DFT results

At the HSE06 level, Ge6SiC in R3m (+1% uniaxial strain along [0001], other dimensions held) shows a DOS near E_F (about ±0.2 eV) of 0.056 states/eV per atom, a ΔE vs. the undeformed cell of 1.253 meV per atom and an axial stress under uniaxial loading (tensile positive) of 2.013 GPa.
According to PBEsol, ordered Ba0.875Ca0.125O in P-6m2, #187 has a heat of formation of -2.63 eV atom⁻¹.
According to r²SCAN+D3(BJ)-ATM, GaAgMg2Ba in I4mm, #107 (lattice fixed to that of BaMg2InGa) has a computed band gap E_g of 0.00 eV.
According to HSE06+D3(BJ), hafnia in P-3m1, #164 (remark: without LO-TO splitting) has a top zone-centre optical mode of 577 cm-1. As measured, HfO2 (P21/c) has a highest zone-centre phonon of 773 cm⁻¹ (Raman scattering).
According to HSE06, AlMn3Cr2 in P4/mmm, #123 has a B_0 of 262 GPa.
At the WC level, ZnPtSr in P-6m2, #187 (remark: doubtful) shows an average electron speed at the Fermi level of 6.360 10⁵ m/s.
At the r2SCAN level, CdGaBiSe in R3m shows a DOS near E_F (about ±0.2 eV) of 0.025 states/eV per atom.
At the SevenNet-l3i5 (machine-learned potential) level, Ru8Ga in I4/mmm shows a C44 of 100.9 GPa, a Poisson's ratio (Voigt–Reuss–Hill average) of 0.392, a v_L (polycrystal) of 5.762 km s⁻¹, a v_t (polycrystal) of 2.433 km s⁻¹ and an elastic Debye temperature θ_D of 338.8 K.